DFT results

crystal, symmetry, case, method, remark, result, lab value
trigonal Hf3S2Se3Te, P3m1, "As-on-S substitution (site 2 of 2), substituted fraction x = 1/8", optB88-vdW, "doubtful: the average over energy may be far from the value at the Fermi level itself, and can even change the other way", electronic DOS in a window of about ±0.4 eV centered on the Fermi energy 0.183 states/eV per atom, -
(110) B1 lead sulphide surface, -, slab thickness = 8.5 Å, DFT (PBE), -, electron affinity χ 3.27 eV, PbS (Fm-3m): electron affinity = 4.6 eV (300 K)
(11-20) rhombohedral ordered Mg0.25Cd0.75S0.5Te0.5 surface, R3m, slab thickness = 10.8 Å, DFT (PBE), -, electron affinity χ 3.88 eV, -
(001) B31 nickel monosilicide surface, -, slab thickness = 5.5 Å, MACE-MPA-0 (machine-learned potential), -, surface energy γ 1.81 J/m2, -
Bi3Fe2NiS8, R3m, -, DFT (PBE), doubtful, total magnetic moment per atom 0.50 μB per atom, -
orthorhombic WRuO4, Cmmm, "P-on-O substitution (next to 2 Ru and 1 W), 25% P-doped", DFT (PBEsol), -, electronic DOS in a window of about ±0.4 eV centered on the Fermi energy 0.453 states/eV per atom, -
trigonal MgGeN2 (magnesium germanium nitride), P3m1, "(11-20) face, slab thickness = 8.0 Å", HSE06 hybrid DFT, -, calculated electronic band gap 1.97 eV, "MgGeN2 (Pna21): band gap = 4.28 eV (film, optical transmittance)"
Nb2SiC, P4/mmm, -, PET-OMAD-S (machine-learned potential), -, "elastic stiffness constant C44 52.70 GPa; ν_VRH 0.310; speed of sound (longitudinal, polycrystalline) 6.943 km/s; transverse wave speed cT in a polycrystalline solid 3.644 km/s; elastic-constant Debye temperature TD 505.4 K", -
triclinic ordered Ga0.5Al3.5N3P, P1, "neutral Al self-interstitial, 32-atom cell, μi = μi(pure element)", DFT (PBEsol), doubtful: it includes the strain energy of another functional's geometry, defect formation enthalpy ΔHf 2.50 eV, -
B3 hafnium mononitride, -, "Nb-on-Hf substitution, substituted fraction x = 1/16", DFT (PBE), -, electronic DOS in a window of about ±0.4 eV centered on the Fermi energy 0.351 states/eV per atom, -
rhombohedral GaP (gallium(III) phosphide), R-3m, "neutral missing P atom, +0.75% biaxial (0001) strain, 28-atom supercell, Ga-rich conditions", DFT (PBEsol), -, defect formation enthalpy ΔHf 2.08 eV, -
Sn2Ge4Se3Te3, Cm, "Sb substituting for Te (site 2 of 2), 11.1% Sb", DFT (PBE), -, calculated largest eigenvalue gap in the neighborhood of the Fermi level 0.290 eV; calculated E_LUMO − E_HOMO 0.000 eV, -
Fe2PtNi9, P4/mmm, -, DFT (PBEsol), doubtful: it includes the strain energy of another functional's geometry, heat of formation -0.06 eV atom⁻¹, -
monoclinic ordered Sb2Se1.5Te1.5, C2/m, "2D slab, layer number N = 1", r2SCAN+D4, doubtful, mh* (harmonic average over directions) 0.887 mₑ, -
HfO2, Pca21, "(100) surface, 10.4 Å film", PW91, -, ionization potential 7.20 eV, -
trigonal NiTeSe, P3m1, "neutral Se on the Te site, 27 atoms/cell", DFT (PBEsol), -, electronic DOS in a window of about ±0.4 eV centered on the Fermi energy 0.481 states/eV per atom, -